Computed values

r2SCAN meta-GGA predicts that ScHf3 (space group P6_3/mmc) has a volume of 23 Å³/atom.
r2SCAN+rVV10 predicts that C8H20F6N4O6PRh2 (space group P-1) has a volume of 9 Å³/atom. When it is measured, the volume is 9.82 Å³/atom (118 K, diffraction).
r2SCAN+U gives K3Cu2FeCl9 (space group C2/m) a volume of 24 Å³/atom.
r2SCAN meta-GGA gives CuRh5S8 (space group F-43m) a volume of 17 Å³/atom.
r2SCAN+U gives Rb2Ni3F8 (space group C2/m) a volume of 16 Å³/atom.
r2SCAN meta-GGA gives Y8InAl2 (space group Immm) a volume of 29 Å³/atom.
r2SCAN+U predicts that MnWF6 (space group R-3) has a volume of 14 Å³/atom.
r2SCAN+U gives MgV2O4 (space group P-1) a volume of 11 Å³/atom. As measured, MgV2O4 (Fd-3m) has a volume of 10.66 Å³/atom (diffraction).
r2SCAN meta-GGA gives Cs5Rb2Au5 (space group C2/m) a volume of 49 Å³/atom.
r2SCAN meta-GGA predicts that SrZr6O2F22 (space group P63mc) has a volume of 12 Å³/atom.
r2SCAN+U gives CoAlIrO6 (space group P-31c) a volume of 10 Å³/atom.
r2SCAN+rVV10 gives Rb3ScCr2Se6 (space group C2/m) a volume of 25 Å³/atom.